First-principles data

- orthorhombic ordered InOCl0.5Br0.5 [#25]: PBE0@PBE calculated Eg^dir 3.998 eV
- tetragonal lanthanum platinum germanide LaPtGe [#109]: PET-OMat-S (machine-learned potential) volume per atom 23.4 Å3/atom
- AlN [Fm-3m]: DFT-PBEsol longitudinal wave speed cL in a polycrystal 11.75 km s⁻¹, aggregate shear-wave velocity VS 7.452 km s⁻¹, θD^el 1206 K [observed: AlN (hexagonal, P63mc): Debye temperature 950 K (from elastic constants, from polycrystalline elastic constants); AlN (wurtzite, P63mc): longitudinal speed of sound 11354 m/s, transverse speed of sound 6333 m/s]
- altaite (PbTe): DFT (LDA) incompressibility 49 GPa [observed: bulk modulus 39 GPa (cubic, 298 K)]
- 3C-SiC, (111) plane strained biaxially by +3%, remaining dimensions unchanged: PBE0@PBE calculated Eg^dir 6.110 eV [observed: unstrained SiC (3C, F-43m): smallest direct gap 5.8 eV (X5v-X1c critical point transition, assigned with band calculation, reflectivity)]
- rhombohedral Mg2TiGeO6 [#146], uniaxial strain ∥ [0001]: +1.6%, transverse dimensions constant: rigid-ion Morse (force field) E(ε) − E(0) 2.245 meV atom⁻¹, axial stress under uniaxial loading (tensile positive) 4.345 GPa
- iron bismuth selenide FeBi2Se4, atomically thin sheet, +1.5% equibiaxial in-plane strain: DFT-HSE06 magnetic moment 0.57 Bohr magnetons per atom
- rhombohedral Ba2OTe [#166], +1.5% (11-20) biaxial strain: DFT-PBE c 22.82 Å, ρ 5.516 g/cm3, average nearest-neighbour interatomic distance 3.011 Å, shortest center-to-vertex distance in the Te coordination polyhedron 3.384 Å, longest Te–neighbour distance in the first coordination sphere 3.428 Å, ε⊥ (normal to the (11-20) plane) -2.006 %
- half-Heusler HoPtBi: DFT-PBEsol (remark: not the ground state) N(E) within ~0.2 eV of EF 2.098 states/eV per atom, average Fermi velocity 0.903 10⁵ m/s, spin polarisation near the Fermi level -88.15 %, largest local spin magnetic moment μ_spin 3.606 μ_B
- trigonal ZnSiP2 [#156]: DFT-PBE volume per atom 19.6 Å3/atom
- cubic Mg3NH3 [#221]: WC hole effective mass mh* harmonically averaged over directions 1.319 mₑ
- zincblende InP [#216], -1% (001) biaxial strain: PBE+D4 hole effective mass mh* harmonically averaged over directions 0.127 mₑ, E(ε) − E(0) 1.398 meV atom⁻¹, mean biaxial stress (tension positive) -0.879 GPa [observed: unstrained InP (zincblende, F-43m): hole mass 0.6 m_e]
- orthorhombic Na2SiO3 [#36], +1% (010) biaxial strain: HSE06@PBE calculated E_gap 5.62 eV
- orthorhombic GeSi2O6 [#21], uniaxial strain ∥ [001]: +2%, transverse dimensions constant: DFT-PBE calculated Eg^dir 4.175 eV
- orthorhombic ordered Cd0.8Zn0.2Te [#44], -2% (001) biaxial strain: bond-order (force field) volume per atom 32.0 Å3/atom
- orthorhombic ordered Ti0.5Zr0.5O2 [#65]: DFT-PBE E_f -3.19 eV atom⁻¹ [observed: ZrTiO4 (alloy, Pbcn): formation enthalpy -2024 kJ/mol (298 K, oxide-melt solution calorimetry)]